Simulation summary

When Pt3NbS8 (P-3m1) (under biaxial strain of +3.6% in the (0001) plane) is calculated with r2SCAN+D3(BJ), the density of states N(E) averaged over approximately E_F ± 0.4 eV is 0.234 states/eV per atom, the ΔE vs. the undeformed cell is 30.98 meV atom⁻¹ and the average in-plane stress (σ_xx + σ_yy)/2 (tensile > 0) is 7.169 GPa.

We ran M06 on bismuthinite (Bi2S3) (Pnma) and found that its theoretical energy gap is 2.82 eV. As measured, it has a band gap of 1.3 eV (orthorhombic).